Simulation summary

SrMg₃SiN₄ (I4₁/a) | vdW-DF-cx | E_form -1.1 eV/atom
SrMn₂As₂ (P-3m1) | r2SCAN meta-GGA | V/N 23 Å³ per atom
layered LiVO2 (R-3m) | PBE+D3 (remark: in its own antiferromagnetic order) | magnetization M 0.0 μ_B/atom
matlockite-type SrClF (P4/nmm) | BLYP | G_iso 20.4 GPa | Young's modulus (isotropic average) 52.8 GPa | isotropic Poisson's ratio 0.297 | elastic stiffness constant C11 77.2 GPa | elastic stiffness constant C12 23.3 GPa | elastic stiffness constant C13 34.0 GPa [experiment: C11 93.8 GPa (ultrasonic and Brillouin scattering), C12 29.6 GPa (ultrasonic and Brillouin scattering)]